Hf3N16Na3W8 in P-3m1 was studied in r2SCAN+rVV10, where its theoretical band gap E_g equals 0.00 eV.
B36TmV17 in Pmmm was studied in r2SCAN (remark: 4f moments left out; the magnetic order is undecided), where its maximum local moment m_max equals 1.11 Bohr magnetons, its μ_0M equals 0.03 T and its absolute spin polarisation at the Fermi level equals 5 %.
Within DD-RSH-CAM with spin-orbit coupling, Li2Ge2O5 (lithium digermanate) in Ccc2 is found to have a theoretical band gap E_g of 7.95 eV.
Pt5SeZn in P4/mmm was studied in r2SCAN, where its E_form equals -0.20 eV atom⁻¹.
NiPt4 in C2/m was studied in r2SCAN, where its mean atomic volume equals 14.6 A^3/atom.
Within PBEsol, BaCd2Pd2 in I4/mmm is found to have a shear modulus of 18 GPa and a Young's modulus of elasticity of 50 GPa.
Within r2SCAN+U, HgMn4O24Te4Y2 in P-1 is found to have a net spin moment of 0.00 μB/atom.
Ag7AlHg4Se8Sn3TcTe8 in P1 was studied in r2SCAN+rVV10, where its shear modulus equals 12 GPa and its Young's modulus of elasticity equals 32 GPa.
Within r2SCAN, LaFe2Ge2 in I4/mmm is found to have a maximum local moment m_max of 2.86 Bohr magnetons, a μ_0M of 0.69 T, an absolute spin polarisation at the Fermi level of 41 % and a magnetic energy difference ΔE = E_other − E_FM (lowest-energy other order) of 12 meV per magnetic atom.
Within r2SCAN, a (101)-oriented GeNa2Te4Zn surface in I-4 is found to have an E_surf of 0.24 J/m².
The (100) surface of Cu3TaSe2S2 in F-43m was studied in r2SCAN, where its VBM depth below vacuum equals 4.78 eV.
Within r2SCAN, Nd2O4Pd in I4/mmm is found to have an E_form of -2.77 eV atom⁻¹.
Within r2SCAN, a (10-10)-oriented CSc2Se surface in P63/mmc is found to have a ΔE_N* (r2SCAN) of -0.78 eV.
Within r2SCAN+rVV10, Y2Si2O7 (yttrium disilicate) in C2 is found to have a net spin moment of 0.00 μB/atom.
Within r2SCAN, the (10-1) surface of Ag2Se in P21/c is found to have an E_surf of 0.31 J/m².
In the lab, Ca3O7Ti2 (Cmc21) shows a band gap of 3.94 eV (single crystal, 300 K, optical absorption) and a density of 3.75 g/cm³ (annealed at 1200 C). layered perovskite Ca3O7Ti2 was studied in HSE06, where its theoretical minimum direct energy gap equals 4.16 eV, its crystal density equals 3.83 g/cm3 and its E_hull (compound itself excluded from the hull) equals 25 meV/atom.
The (130) surface of GaAl4N5 in I-4 was studied in r2SCAN, where its E_surf equals 2.95 J/m².
Bi3Nb5Pb6Se19 in Amm2 was studied in r2SCAN+rVV10, where its mean atomic volume equals 25.1 A^3/atom.
Within r2SCAN+rVV10, Ba2Pd in P-3m1 is found to have a net spin moment of 0.00 μB/atom.
a (100)-oriented AgCs surface in Fm-3m was studied in r2SCAN+rVV10, where its semilocal electron affinity χ = E_vac − E_C equals 2.45 eV and its semilocal IP equals 3.52 eV.
Within r2SCAN+rVV10, against HSE06's band edges, Ge on As's site in WAs2S2 in Pc is found to have an acceptor charge transition level referenced to the VBM of 0.37 eV and an ionization energy of the deepest defect level, measured from the nearer band edge of 0.37 eV.
MgSeO4·3H2O in P213 was studied in r2SCAN, where its mean atomic volume equals 9.5 A^3/atom.
In the lab, SnSe2 (P-3m1) shows a cohesive energy of 3.03 eV per atom (heats of formation). In the lab, SnSe2 (trigonal, P-3m1) shows a density of 6.01 g/cm³. Within r2SCAN+rVV10, SnSe2 (tin diselenide) in Pnma is found to have a crystal density of 5.85 g/cm3, an E_hull (compound itself excluded from the hull) of 81 meV/atom and a cohesive energy of 3.32 eV atom⁻¹.
Ge19Si12Sn in I-43m was studied in r2SCAN, where its static dielectric constant for point-charge screening equals 14.0.
Within r2SCAN, ErRh3C in Pm-3m is found to have a mean atomic volume of 14.1 A^3/atom.
In experiments on SiC (phase not stated), the mean surface energy is 2.8 J/m² (ceramic). Within r2SCAN+rVV10, a (10-10)-oriented 2H-silicon carbide surface in P63mc is found to have an E_surf of 2.83 J/m².
Within r2SCAN, NaNb12O33Ta in Amm2 is found to have a net spin moment of 0.00 μB/atom.
Within LDA, a (001)-oriented BNO3PtSr4 surface in P4/nmm is found to have an E_surf of 0.71 J/m².
Within r2SCAN, Zr3Sb2N2 in R-3m is found to have a shear modulus of 24 GPa and a Young's modulus of elasticity of 62 GPa.
Within vdW-DF-cx, FGeN in P-3m1 is found to have an E_form of -1.03 eV atom⁻¹.
Within r2SCAN, Mn6Ti2N7 in P4/mmm is found to have a crystal density of 5.97 g/cm3, an E_hull (compound itself excluded from the hull) of 29 meV/atom, a cohesive energy of 5.07 eV atom⁻¹ and a density of states at the Fermi energy of 0.38 per eV per atom.
Within r2SCAN, CaY2MgAl2Hf2O12 in I-42d is found to have an E_hull (compound itself excluded from the hull) of 8 meV/atom.